Computed values

With rigid-ion Morse (force field), we obtain for SnGeSiO6 (P2, no. 3) (remark: without LO-TO splitting) a highest-frequency Γ mode without LO–TO splitting of 1050 cm-1.

With SevenNet-l3i5 (machine-learned potential), we obtain for Sn4Cu4PdAu3 (Amm2, no. 38) (remark: without LO-TO splitting) a highest-frequency Γ mode without LO–TO splitting of 188 cm-1.

Calculations on a two-dimensional (2D) nanosheet of HfSTe (isotropic in-plane strain of +1%) with PBEsol (remark: without LO-TO splitting) yield a highest-frequency Γ mode without LO–TO splitting of 287 cm-1.

Calculations on antiperovskite Ca3NBi with r2SCAN (remark: without LO-TO splitting) yield a highest-frequency Γ mode without LO–TO splitting of 311 cm-1.

Calculations on Ga2TeSe (R3m) with PET-OMat-S+D3(BJ) (machine-learned potential) (remark: without LO-TO splitting) yield a highest-frequency Γ mode without LO–TO splitting of 285 cm-1.

Calculations on AlGa2As3 (Imm2, no. 44) (ε_biax = +4.5% in the (001) plane, all other strains zero) with GFN1-xTB (tight binding) (remark: without LO-TO splitting) yield a highest-frequency Γ mode without LO–TO splitting of 277 cm-1.

Calculations on AlGaN2 (R-3m, no. 166) (-1% equibiaxial strain in (0001)) with PBEsol (remark: without LO-TO splitting) yield a highest-frequency Γ mode without LO–TO splitting of 697 cm-1.

With rigid-ion Morse (force field), we obtain for tetragonal barium titanate (P4mm, no. 99) (remark: doubtful; without LO-TO splitting) a highest-frequency Γ mode without LO–TO splitting of 643 cm-1. Experimentally, BaTiO3 (P4mm) has a highest zone-centre phonon of 515 cm⁻¹ (single crystal, Raman).

Calculations on Te3MoO12 (Im-3m, no. 229) with MACE-MPA-0 (machine-learned potential) (remark: without LO-TO splitting) yield a highest-frequency Γ mode without LO–TO splitting of 881 cm-1.

With PBEsol, we obtain for Al2InSb2As (Imm2, no. 44) (remark: without LO-TO splitting) a highest-frequency Γ mode without LO–TO splitting of 344 cm-1.

With PET-OMat-S (machine-learned potential), we obtain for Zn4SnSSe4 (C2/m, no. 12) (remark: without LO-TO splitting) a highest-frequency Γ mode without LO–TO splitting of 234 cm-1.

Calculations on CuNiCo (P3m1, no. 156) with MACE-MPA-0 (machine-learned potential) (remark: without LO-TO splitting) yield a highest-frequency Γ mode without LO–TO splitting of 245 cm-1.

With PET-OMAD-S (machine-learned potential), we obtain for TeSe (P4/mmm, no. 123) (under uniaxial strain of -2.25% in the [110] direction, other dimensions fixed) (remark: without LO-TO splitting) a highest-frequency Γ mode without LO–TO splitting of 155 cm-1.

With MACE-MPA-0 (machine-learned potential), we obtain for Nb2TiCN2 (P-3m1, no. 164) (remark: without LO-TO splitting) a highest-frequency Γ mode without LO–TO splitting of 506 cm-1.

Calculations on SnSiO4 (Cmmm, no. 65) (-1.2% equibiaxial strain in (010)) with PBEsol (remark: without LO-TO splitting) yield a highest-frequency Γ mode without LO–TO splitting of 857 cm-1.

With PBE+D3(BJ), we obtain for Cd2SSe (P3m1, no. 156) (remark: without LO-TO splitting) a highest-frequency Γ mode without LO–TO splitting of 262 cm-1.